According to DFT-r2SCAN, CaFe2O4-type BaLa2O4(0 0 1) (remark: on (001), next to Ba and O) has a kinetic barrier to dissociation of surface-bound H2 with the r2SCAN meta-GGA of 0.39 eV, a H2 dissociation barrier starting from the gas-phase molecule at the r2SCAN level of 0.29 eV, a DFT-r2SCAN energy of side-by-side H2 dissociation products of -0.02 eV and a r²SCAN transition state energy for dissociative chemisorption of H2 of 0.29 eV. According to DFT-r2SCAN, Nb4VZnSb2(1 0 0) [#140] has a WF of 4.28 eV. According to DFT-r2SCAN, CsBiSiS4 [#14] has a net spin moment of 0.00 Bohr magnetons per atom. At the r2SCAN+rVV10, against HSE06's band edges level, an O_i center in Mg2TeSe [#160] shows a donor CTL below the CB minimum of 2.53 eV and a deepest defect transition level, from the nearer of the VBM and CBM of 1.30 eV. According to DFT-r2SCAN, DyVO4 [#141] (remark: 4f levels left out) has a calculated band-gap energy of 3.33 eV. Experimentally, it has an optical gap of 3.72 eV (roughly, at an unstated temperature, by diffuse reflectance, on a polycrystal). According to DFT-r2SCAN, C15 PuNi2 has a formation enthalpy of -0.30 eV/atom. At the DFT-r2SCAN level, Ti3B3N [#63] shows a degree of elongation of the equilibrium particle shape of 1.02, a Wulff shape flatness of 1.18, a fraction of the Wulff shape covered by the predominant {hkl} family of 55 %, an area-weighted mean surface energy from the Wulff construction of 2.46 J/m2, a formation energy at a particle size of 5 nm of -1.098 eV/atom and a Wulff shape sphericity Ψ of 0.876. At the r2SCAN+rVV10 level, Sb3AsS6 [#26] shows a compression modulus of 28 GPa. At the r2SCAN+rVV10 level, KBS2 [R-3c] shows a degree of elongation of the equilibrium particle shape of 1, a Wulff shape flatness of 1.43, a fraction of the Wulff shape covered by the predominant {hkl} family of 52 %, an area-weighted mean surface energy from the Wulff construction of 0.315 J/m2, a formation energy at a particle size of 5 nm of -0.953 eV/atom and a Wulff shape sphericity Ψ of 0.91. At the DFT-r2SCAN level, Ca2Zn7(10-14) [#166] shows a surface energy of 1.01 J/m2. According to DFT-r2SCAN, ZrGe11N16(1 0 1) [#6] (remark: may be polar) has a surface energy of 1.65 J/m2. According to DFT-r2SCAN, the (111) surface of PrNiSi2 [Cmcm] (no spin) has a surface energy of 1.44 J/m2. At the DFT-r2SCAN level, SrY2F8 [#12] shows a formation enthalpy of -4.41 eV/atom. At the r2SCAN+U+rVV10 level, MnSnI4 [#13] shows a maximum local magnetic moment of 4.64 μB, a magnetic polarization J of 0.00 T and an E(lowest non-FM order) − E(FM) of -1 meV per magnetic atom. According to DFT-HSE06, Ca3PdAs2 [Pnma] has a calculated band-gap energy of 0.70 eV. According to DFT-HSE06, Cd4BeTe5 [#160] has a calculated band-gap energy of 1.78 eV. At the HSE06, as a correction to r2SCAN+U+rVV10 level, the (010) surface of BaPr2NiO5 [Immm] (remark: about 0.8 eV less on a face of like energy; 4f levels left out) shows an ionization potential from the HSE06 hybrid functional of 5.97 eV and a HSE06 electron affinity of the most stable surface of 2.54 eV. According to DFT-r2SCAN, Ho2GaSe [#63] has a shear modulus of 53 GPa and a modulus of elasticity of 130 GPa. According to DFT-r2SCAN, CaNiGe2(1 0 0) [#63] (spin-restricted) has a WF of 3.75 eV. According to the study of a defect in DD-RSH-CAM (with r2SCAN's lattice and size correction), an Ir_Ge center in In4GeS4 [#205] has a depth of the defect donor level below the conduction band edge (DD-RSH-CAM functional) of 0.93 eV, an E_A − E_VBM of the defect (DD-RSH-CAM) of 1.70 eV and a DD-RSH-CAM energy separation between the deepest defect level and the nearer of the VBM and CBM of 0.93 eV. At the the study of adsorption in HSE06+D4 (starting from r2SCAN's structures) level, In2GeS(1 1 0) [#122] shows a HSE06+D4 adsorption energy of carbon of 3.96 eV. At the DFT-r2SCAN level, NiCuZn2 [P4/mmm] shows a volume per atom of 12.0 Å³ per atom. At the r2SCAN+rVV10 level, B2 LaTl shows a crystal density of 9.24 g/cc, an E_coh of 3.84 eV/atom and a DOS at the Fermi level of 0.716 per eV per atom. At the the study of a defect (r2SCAN, against HSE06's band edges, with one trapped carrier's self-interaction removed) level, a Br_i center in MgCdSi2P4 [#82] shows a defect formation energy (DFE) with E_F at the center of the band gap, under defect-favoring growth conditions of 3.80 eV and an energy to form the interstitial from its elemental reservoir at a mid-gap Fermi level of 2.05 eV.